Simulation summary

monoclinic Ir<sub>2</sub>CoRuSi<sub>8</sub> [P2/m, #10]
functional: PET-OMAD-S (machine-learned potential)
average volume per atom: 14 Å3/atom

β′-ZnCu
functional: r2SCAN meta-GGA
average volume per atom: 13 Å3/atom
observed: volume 12.77 Å³/atom (diffraction)

zincblende BP, -1.5% uniaxial strain along [111]
functional: PBE+D3
average volume per atom: 12 Å3/atom
observed: unstrained BP (F-43m): volume 11.68 Å³/atom (diffraction)

BaCaO6Zr2 [Imm2], -0.75% [100] uniaxial strain
functional: rigid-ion Morse (force field)
average volume per atom: 14 Å3/atom

tetragonal SnHf<sub>3</sub>O<sub>8</sub> [P-4m2, #115]
functional: MACE-MPA-0 (machine-learned potential)
average volume per atom: 11 Å3/atom

orthorhombic Sn<sub>2</sub>Cu<sub>3</sub>Ag<sub>3</sub> [Pmm2, #25]
functional: PET-OMAD-S (machine-learned potential)
average volume per atom: 16 Å3/atom

monoclinic Hg<sub>3</sub>Cd<sub>3</sub>SeTe<sub>5</sub> [Cm, #8], -1% uniaxial strain along [100]
functional: DFT (PBEsol)
average volume per atom: 33 Å3/atom

orthorhombic GeSi<sub>5</sub> [Imm2, #44], +3% uniaxial strain along [001]
functional: GFN1-xTB (tight binding)
average volume per atom: 23 Å3/atom

tetragonal WZrTe<sub>8</sub> [P422, #89], +1.2% biaxial strain in the (001) plane
functional: PET-MAD-S 1.6 (machine-learned potential)
average volume per atom: 32 Å3/atom

PbSnF2Cl2 [P4mm]
functional: PET-MAD-S 1.6 (machine-learned potential)
average volume per atom: 20 Å3/atom

hexagonal Zr<sub>2</sub>CTl [P6<sub>3</sub>/mmc, #194]
functional: r2SCAN meta-GGA
average volume per atom: 19 Å3/atom

tetragonal SnSiO<sub>4</sub> [P-42<sub>1</sub>m, #113]
functional: DFT (PBE)
average volume per atom: 10 Å3/atom

rhombohedral AlGaO<sub>3</sub> [R3c, #161], +1.5% uniaxial strain along [0001]
functional: DFT (PBEsol)
average volume per atom: 9 Å3/atom

tetragonal Zn<sub>8</sub>Mn<sub>4</sub>La [I4/mmm, #139]
functional: DFT (PBEsol)
average volume per atom: 15 Å3/atom

Pb2HfTiO6 [Amm2]
functional: DFT (PBEsol)
average volume per atom: 13 Å3/atom

trigonal W<sub>4</sub>SSe<sub>7</sub> [P3m1, #156], +2.4% biaxial strain in the (0001) plane
functional: GFN1-xTB (tight binding)
average volume per atom: 19 Å3/atom

rhombohedral MoS<sub>2</sub>, at 0.5 GPa
functional: PBE+D3(BJ)
average volume per atom: 17 Å3/atom
observed: MoS2 (R3m) at ambient pressure: volume 17.68 Å³/atom (diffraction)

rhombohedral InSbSe<sub>2</sub>Te [R3m, #160]
functional: PBEsol+D3
average volume per atom: 26 Å3/atom

tetragonal Pd<sub>2</sub>ThGe<sub>2</sub> [I4/mmm, #139]
functional: SevenNet-0 (machine-learned potential)
average volume per atom: 19 Å3/atom

monoclinic Al<sub>2</sub>GaP<sub>3</sub> [Cc, #9], +3.6% biaxial strain in the (010) plane
functional: DFT (PBE)
average volume per atom: 22 Å3/atom

tetragonal ZrO<sub>2</sub>, -1% biaxial strain in the (001) plane
functional: MACE-MPA-0 (machine-learned potential)
average volume per atom: 12 Å3/atom
observed: unstrained ZrO2 (P42/nmc): volume 11.16 Å³/atom (diffraction)

rhombohedral ZnCdO<sub>2</sub> [R3m, #160], -1.5% biaxial strain in the (10-10) plane
functional: r2SCAN meta-GGA
average volume per atom: 14 Å3/atom

orthorhombic CuMgP [Pnma, #62]
functional: DFT (PBE)
average volume per atom: 15 Å3/atom

cubic VGe<sub>3</sub> [Pm-3n, #223]
functional: PET-OMat-S (machine-learned potential)
average volume per atom: 16 Å3/atom